First-principles data

With r2SCAN meta-GGA, we obtain for As3Ca3Ga in Pnma a V/N of 24.6 Å^3/atom.
Calculations on Cd5I2Te4 in P-3m1 with optB86b-vdW yield a V/N of 36.3 Å^3/atom.
With r2SCAN+rVV10, we obtain for Al2B10Mo3 in R-3m a V/N of 8.7 Å^3/atom.
Calculations on GeZr3 in Cmcm with DFT (PBEsol) yield a V/N of 20.5 Å^3/atom.
Calculations on AcGaO3 in R-3c with r2SCAN meta-GGA yield a V/N of 12.3 Å^3/atom.
Calculations on B4KPt6 in P-3m1 with r2SCAN meta-GGA yield a V/N of 15.7 Å^3/atom.
Calculations on KSbTe in P4/nmm with r2SCAN+rVV10 yield a V/N of 37.0 Å^3/atom.
Calculations on HfNb2 in I4/mmm with r2SCAN meta-GGA yield a V/N of 19.4 Å^3/atom.
Calculations on MnIrAl2 in I4/mmm with r2SCAN meta-GGA yield a V/N of 13.7 Å^3/atom.
Calculations on B3C2Y2 in Cmmm with r2SCAN+rVV10 yield a V/N of 12.0 Å^3/atom. Experiment gives B3C2Y2 (Cmmm) a volume of 12.16 Å³/atom (diffraction).
With r2SCAN meta-GGA, we obtain for Pd2Se3Tl in P-3m1 a V/N of 23.6 Å^3/atom.
Calculations on F4GaHg in P2_1/c with r2SCAN meta-GGA yield a V/N of 15.4 Å^3/atom.
Calculations on NaRbSe2 in P6_3/mmc with r2SCAN+rVV10 yield a V/N of 32.3 Å^3/atom.
Calculations on potassium tribromide in R-3m with HSE06+D3 yield a V/N of 31.3 Å^3/atom.
With r2SCAN+rVV10, we obtain for zircon-type ZrSiO4 a V/N of 10.9 Å^3/atom. Measurements on it find a volume of 10.91 Å³/atom (diffraction).
With r2SCAN meta-GGA, we obtain for Au4Sc in P2_1/m a V/N of 17.9 Å^3/atom.
Calculations on CaSn2As2 in R-3m with rev-vdW-DF2 yield a V/N of 26.5 Å^3/atom.
Calculations on CuRbS in Cmcm with r2SCAN+rVV10 yield a V/N of 26.8 Å^3/atom.
With r2SCAN meta-GGA, we obtain for C2NZr3 in I4/mmm a V/N of 12.7 Å^3/atom.
Calculations on NaS2Sc in P6_3/mmc with r2SCAN meta-GGA yield a V/N of 20.3 Å^3/atom.
With r2SCAN+rVV10, we obtain for H8OsSr in Ccce a V/N of 9.2 Å^3/atom.
With r2SCAN meta-GGA, we obtain for platinum digermanide in Fm-3m a V/N of 18.2 Å^3/atom. In experiments on PtGe2 (Pnnm), the volume is 17.39 Å³/atom (diffraction).
With HSE06 hybrid DFT, we obtain for zinc blende gallium antimonide in F-43m a V/N of 28.9 Å^3/atom.
With vdW-DF3-opt2, we obtain for Ag2ClCs2 in I4/mmm (NSP calculation) a V/N of 32.2 Å^3/atom.